We ran HSE06 on a (110)-oriented intermetallic V2Mo surface (I4/mmm) (6.4 Å film) and found that its calculated E_gap is 0.0 eV.
When a (100)-oriented intermetallic Mn2Fe5Al surface (I4/mmm) (3.9 Å film) is calculated with PBEsol+DMFT, the calculated E_gap is 0.0 eV.
We ran r2SCAN on Co2SiGe (Cm) and found that its calculated E_gap is 0.0 eV.
When the (010) surface of Bi2Se2Te (Immm) (8.7 Å film) is calculated with HSE06, the calculated E_gap is 0.8 eV. Measurements on bulk Bi2Se2Te (alloy, R-3m) find a band gap of 0.25 eV (ARPES at 10-80 K).
We ran r2SCAN on a (001)-oriented intermetallic Mg4CuGa surface (C2/c) (9.5 Å film) and found that its calculated E_gap is 0.0 eV.
When strontium bismuth oxide (SrBiO3) (R3) is calculated with PBEsol, the calculated E_gap is 1.6 eV.
When Tl2CdSiTe4 (I-42m) is calculated with optPBE-vdW, the calculated E_gap is 0.8 eV.
We ran TM on intermetallic RuGa2 (Fddd) (remark: doubtful: the cell isn't fully relaxed) and found that its calculated E_gap is 0.2 eV. Measurements on it find an optical gap of 0.85 eV (300 K, direct).
When a (110)-oriented intermetallic Ti3Co2Cu surface (P4/mmm) (8.3 Å film) is calculated with r2SCAN (remark: doubtful), the calculated E_gap is 0.0 eV.
We ran LDA on the (100) face of potassium palladium hydride (KPdH) (Cmcm) (8.2 Å film) and found that its calculated E_gap is 0.5 eV.
We ran PBEsol on Ti6AlCdP (P-62c) and found that its calculated E_gap is 0.0 eV.
When a (110)-oriented intermetallic Rh3Co7 surface (Amm2) (5.8 Å film) is calculated with HSE06, the calculated E_gap is 0.0 eV.
We ran r2SCAN on a (100)-oriented wurtzite-derived beryllium silicon nitride surface (7.5 Å film) and found that its calculated E_gap is 2.9 eV.
When LiLa2AgO2Se2 (P-4m2) is calculated with PBEsol, the calculated E_gap is 2.0 eV.
When a (010)-oriented intermetallic Ca3Pd2Au surface (Cmmm) (22.2 Å film) is calculated with PBEsol, the calculated E_gap is 0.0 eV.
We ran HISS+SOC on the (110) surface of cubic Rb3Bi (Fm-3m) (6.3 Å film) (remark: doubtful: the gap is so narrow that the bands may be crossed or inverted) and found that its calculated E_gap is 0.0 eV.
We ran PBEsol on the (001) face of dysprosium nickel silicide (DyNiSi2) (Cmcm) (3.9 Å film) (remark: not the ground state) and found that its calculated E_gap is 0.0 eV.
When the (10-10) surface of Cs3AuO (P63/mmc) (13.4 Å film) is calculated with vdW-DF3-opt1, the calculated E_gap is 1.4 eV.
We ran r²SCAN+D3(BJ) on a two-dimensional (2D) nanosheet of ScI3 (scandium triiodide) (R-3) (1 layer) and found that its calculated E_gap is 2.5 eV.
We ran PBEsol on Mo (molybdenum) (Im-3m) and found that its calculated E_gap is 0.0 eV. Measurements on it find a band gap of 0 eV (a metal, no gap).
When a (100)-oriented intermetallic Ag5Sn surface (Cmmm) (8.4 Å film) is calculated with r²SCAN+D3(BJ), the calculated E_gap is 0.0 eV.
When intermetallic BaSrPt2Sn6 (Amm2) is calculated with HSE06, the calculated E_gap is 0.0 eV.
We ran HISS on the (100) surface of Ti2NbAl5 (I4/mmm) (7.8 Å film) and found that its calculated E_gap is 0.0 eV.
We ran rev-vdW-DF2 on a sheet of Hf5SSe9 (Cm) (2 layers) and found that its calculated E_gap is 0.5 eV.
When intermetallic FeCo3Ni12 (Amm2) is calculated with HISS, the calculated E_gap is 0.0 eV.
We ran HSE06 on the (100) surface of Fr2AgAuCl6 (I4/mmm) (3.6 Å film) and found that its calculated E_gap is 2.6 eV.
We ran HISS on a (110)-oriented intermetallic ScHfCo2 surface (P4/mmm) (8.8 Å film) and found that its calculated E_gap is 0.0 eV.
When francium potassium niobium oxide (FrK2NbO4) (I-42m) is calculated with HSE06, the calculated E_gap is 5.1 eV.
We ran HSE06 on a film with its surfaces parallel to the (100) planes of BeCN2 (about 9 Å thick (on the ordered crystal's own axes), with Ge for the outermost C) and found that its calculated E_gap is 1.4 eV.
We ran HSE12s on a (010)-oriented CdHg2SeTe2 surface (Cmc21) (3.9 Å film) and found that its calculated E_gap is 1.9 eV.
We ran r2SCAN on a (110)-oriented intermetallic Sr2Zn3 surface (Cmce) (5.0 Å film) and found that its calculated E_gap is 0.0 eV.
We ran HSE06 on a (11-20)-oriented B4PAs2Sb surface (R3m) (3.4 Å film) and found that its calculated E_gap is 2.0 eV.